rhombohedral V₂Se₃ [R3̄c] by DFT-r2SCAN (remark: not the ground state; doubtful) -> volume 18 Å³ per atom
cubic NiPt₇ [Fm3̄m], (001) in-plane biaxial strain of +2% by DFT-r2SCAN (remark: doubtful: the differences between the cells may be largely numerical noise or rounding; without LO-TO splitting) -> highest zone-center phonon frequency 198 cm⁻¹
monoclinic Sb₃InSe₂S₂Te₂ [Cm] by rVV10 -> volume 29 Å³ per atom
Y2MgAl [P4/mmm] by DFT-PBEsol (remark: without LO-TO splitting) -> highest zone-center phonon frequency 238 cm⁻¹
Bi2Te2Se [P21/m] by DFT-HSE06 -> calculated smallest direct gap 0.924 eV [observed: Bi2Te2Se (kawazulite, rhombohedral tetradymite-type, R-3m): band gap 0.3 eV (single crystal, 295 K, infrared reflectance with Kramers-Kronig analysis)]
orthorhombic AlRu₄Ta₃ [Cmmm] by SOGGA -> formation energy -0.5 eV per atom
monoclinic ScLa₂SbTe₆ [Cm] by r²SCAN+D3(BJ) (remark: without LO-TO splitting) -> highest zone-center phonon frequency 212 cm⁻¹
tetragonal Au₂KP₂ [I4/mmm] by DFT-PBEsol -> resistivity times mean free path, ρλ (in the basal plane) 23.48 10⁻¹⁶ Ω m², resistivity times mean free path, ρλ (along c) 14.39 10⁻¹⁶ Ω m², Poisson's ratio (Hill average) 0.360, longitudinal speed of sound in a polycrystal 3.711 km/s, transverse speed of sound in a polycrystal 1.733 km/s, elastic Debye temperature 216.8 K
BaCuSeF [P4/nmm] by PET-MAD-S 1.6 (machine-learned potential) -> formation energy -2.3 eV per atom
monoclinic PtMoGe [P2₁/m] by DFT-HSE06 -> density of states within about 0.2 eV of the Fermi level 0.380 states/eV per atom
cubic AlCoRhZr [F4̄3m] by DFT-r2SCAN (remark: not the ground state) -> density 7.779 g/cm³, mean distance to the nearest neighbour 2.688 Å, lattice constant a 6.207 Å, mean distance from the Rh site to its 8 nearest neighbours 2.688 Å
Ba3CaSbTe2Cl [Immm] by DFT-PBEsol (remark: doubtful: the cell and its end members may not have kept one structure) -> energy of mixing from Ba4SbTe2Cl and Ca4SbTe2Cl in the I4/mmm structure 36.46 meV/atom